Computed values

Crystal & Space group & Case & Functional & Remark & Formation energy from the elements [eV per atom] & measured \\
\hline
monoclinic Pb$_{2}$Nb$_{2}$O$_{3}$(SeO$_{3}$)$_{4}$ & C2/c & - & PBEsol & - & -1.51 & - \\
monoclinic CaTe$_{2}$O$_{5}$ & P2$_{1}$/c & - & r2SCAN+rVV10, corrected for spin-orbit coupling & - & -1.79 & - \\
B2 zirconium cobalt & Pm$\bar{3}$m & - & vdW-DF-cx & - & -0.31 & formation enthalpy -71.6 kJ/mol (298 K, direct synthesis calorimetry) \\
Heusler Rh2CuSn & Fm-3m & - & AM05 & - & -0.36 & - \\
triclinic K$_{2}$Mn(SO$_{4}$)$_{2}$·2H$_{2}$O & P$\bar{1}$ & - & vdW-DF3-opt2 & - & -1.57 & K2Mn(SO4)2(H2O)2 (phase not stated): formation enthalpy -1.697 eV/atom (298 K) \\
monoclinic disodium octaborate (Na$_{2}$B$_{8}$O$_{13}$) & P2$_{1}$/c & - & rev-vdW-DF2 & - & -2.50 & formation enthalpy -5902.8 kJ/mol (298 K) \\
La2O2Te & I4/mmm & - & r2SCAN, corrected for spin-orbit coupling & - & -3.30 & - \\
LiZnN & F-43m & - & vdW-DF2 & - & -0.35 & formation enthalpy -137 kJ/mol (powder, high-temperature oxide melt drop solution calorimetry) \\
LiNiPO4 & Pnma & - & r2SCAN & - & -2.17 & - \\
1T-platinum disulfide & - & - & optB88-vdW & - & -0.41 & formation enthalpy -26.7 kcal/mol (CdI2 type, 298 K) \\
W5Si3-type Cr$_{5}$Si$_{3}$ & - & single point on the r2SCAN geometry & RPA & - & -0.21 & formation enthalpy -64 kcal/mol (298 K) \\
trigonal RbAg$_{2}$SbS$_{4}$ & P3$_{2}$21 & - & revPBE & it relaxed far from the starting structure & -0.38 & - \\
Mn3Al2Si3O12 & Ia-3d & - & HSEsol & - & -2.81 & formation enthalpy -5686.9 kJ/mol (spessartine, 298 K) \\
trigonal calcium iodide (CaI$_{2}$) & P$\bar{3}$m1 & after r2SCAN+rVV10 structural relaxation & RPA & - & -1.87 & formation enthalpy -535 kJ/mol (298 K) \\
γ'-molybdenum monocarbide & - & - & r2SCAN+D3 & - & 0.06 & MoC (phase not stated): formation enthalpy -2 kcal/mol (298 K) \\
β-HfB$_{2}$O$_{5}$ & - & - & PBE+D3 & - & -2.84 & - \\
tetragonal barium titanate & - & - & r2SCAN0 & - & -3.46 & formation enthalpy -1659.8 kJ/mol (298 K) \\
double perovskite Ba2CoWO6 & - & - & HSE06 & - & -2.52 & - \\
Tl3AsSe3 & R3m & - & r2SCAN-L & - & -0.40 & - \\
Ag7PbP3S12 & P21/c & - & optB86b-vdW & - & -0.23 & - \\
tetragonal LaAu$_{2}$Ge$_{2}$ & I4/mmm & - & rev-vdW-DF2 & - & -0.62 & - \\
Tl2Cd2(SO4)3 & P213 & - & rev-vdW-DF2 & - & -1.39 & - \\
NH6AsO4 & I-42d & - & LAK & - & -0.95 & formation enthalpy -1052 kJ/mol (298 K) \\
trigonal BaCu$_{2}$GeS$_{4}$ & P3$_{1}$21 & - & LDA & - & -0.89 & - \\